{"formula": "zinc-blende CdSe", "sg": "F-43m", "xc": "HSEsol", "calculated band-gap energy [eV]": 1.32, "expt.": "band gap 1.7 eV (sphalerite, 300 K, direct)"}
{"formula": "Nb3VN4", "sg": "P-6m2", "case": "(11-20) surface plane, 7.3 Å thick layer", "xc": "PBE", "γ_surf [J/m2]": 2.75}
{"formula": "cubic silicon diphosphide", "case": "substitutional Ge impurity at the Si site, 1 out of 8", "xc": "SevenNet-l3i5 (machine-learned potential)", "energy of substitution [eV]": 0.53}
{"formula": "ε-Au3In", "xc": "LDA", "density of states within about 0.4 eV of the Fermi energy [states/eV per atom]": 0.303}
{"formula": "SiGe3", "sg": "Imm2", "case": "(010) surface plane, 6.5 Å film with H-terminated surfaces", "xc": "LDA", "conduction band minimum below the vacuum level [eV]": 3.75}
{"formula": "Bi3FeNi2S8", "sg": "R-3m", "xc": "HSE06", "remark": "doubtful", "net magnetic moment μ [μ_B/atom]": 0.07}
{"formula": "Sb2Se3 (antimony selenide)", "sg": "Pnma", "case": "2D form, 2 ML", "xc": "HSE06@PBE", "valence band maximum below the vacuum level [eV]": 5.25, "expt.": "Sb2Se3 (orthorhombic, Pbnm setting, Pnma): ionisation energy 5.13 eV ((100) face, XPS valence band edge and secondary electron cut-off)"}
{"formula": "alpha-tin monoxide", "sg": "P4/nmm", "case": "2D form, 4 ML", "xc": "rev-vdW-DF2", "valence band maximum below the vacuum level [eV]": 4.45, "expt.": "SnO (P4/nmm): ionisation energy 4.65 eV (film, p-type, measured in air, photoelectron spectroscopy in air)"}
{"formula": "HfSe2 (hafnium diselenide)", "sg": "P63/mmc", "case": "2D form, number of layers: 1", "xc": "PBE", "valence band maximum below the vacuum level [eV]": 6.33}
{"formula": "CuPt-ordered Ga2AsSb", "sg": "R3m", "case": "Sn substituting for Sb, 1 in 7", "xc": "PBE", "density of states within about 0.4 eV of the Fermi energy [states/eV per atom]": 0.124}
{"formula": "ScGaN2", "sg": "R-3m", "case": "(11-20) surface plane, 9.3 Å thick layer", "xc": "LDA", "conduction band minimum below the vacuum level [eV]": 3.17}
{"formula": "ZrFe6Si6", "sg": "P6/mmm", "xc": "PBEsol", "remark": "not the ground state", "calculated band-gap energy [eV]": 0.00}
{"formula": "GeSi3O8", "sg": "C2", "case": "neutral Li interstitial, simulation box of 24 atoms", "xc": "PBEsol", "largest atomic shift in the host crystal [Å]": 0.220}
{"formula": "Sr2HfZrO6", "sg": "I4/m", "xc": "PBE", "lattice parameter along the a axis [Å]": 5.797, "c [Å]": 8.364, "crystallographic density D_x [g/cc]": 6.391, "mean nearest-neighbour (NN) spacing [Å]": 2.197, "shortest interatomic contact [Å]": 2.082}
{"formula": "HfTiN2", "sg": "Pmmn", "xc": "PW91", "density of states within about 0.4 eV of the Fermi energy [states/eV per atom]": 0.355}
{"formula": "LaBiPb2", "sg": "P4/mmm", "xc": "PBEsol", "incompressibility [GPa]": 56}